Calculations on Cu2InAlO4 (space group C2/m) with DFT (LDA) yield an electron band mass of 0.51 m0.
With PET-OMat-S (machine-learned potential), we obtain for LuAlN2 (space group P4/mmm) (on the lattice of ScAlN2) a shear modulus (VRH average) of 195.6 GPa, an aggregate Young's modulus Y (VRH) of 480.2 GPa, an elastic stiffness c11 of 557.6 GPa, an elastic stiffness c12 of 206.7 GPa, an elastic stiffness c13 of 134.6 GPa and an elastic stiffness c33 of 582.2 GPa.
With PET-OMat-S (machine-learned potential), we obtain for PtCo$_{3}$GeSi$_{3}$ (space group No. 6) an atomic volume of 13.1 A^3/atom.
Calculations on alpha-NaOH (space group Cmcm) (+4.5% biaxial strain in the (001) plane) with DFT-PBEsol yield an energy difference ΔE with respect to the unstrained lattice of 7.409 meV atom⁻¹ and a mean in-plane normal stress in the tension-positive convention of 2.451 GPa.
With DFT-PBEsol, we obtain for HfTi3O8 (space group Cm) (-1.2% biaxial strain in the (001) plane) a harmonic mean of the directional hole effective masses of 2.961 m0, an energy difference ΔE with respect to the unstrained lattice of 4.239 meV atom⁻¹ and a mean in-plane normal stress in the tension-positive convention of -4.302 GPa.
With PET-OMat-S+D3(BJ) (machine-learned potential), we obtain for NaCl (space group F-43m) an atomic volume of 29.0 A^3/atom. As measured, NaCl (Fm-3m) has a volume of 22.42 Å³/atom (295 K, diffraction).
With MACE-MPA-0 (machine-learned potential), we obtain for Ta$_{2}$Si$_{3}$C$_{5}$ (space group No. 160) an atomic volume of 12.1 A^3/atom.
Calculations on W$_{2}$NbCrN$_{4}$ (space group No. 156) (-2% equibiaxial strain in (0001)) with CHGNet 0.3.0 (machine-learned potential) yield an atomic volume of 9.9 A^3/atom.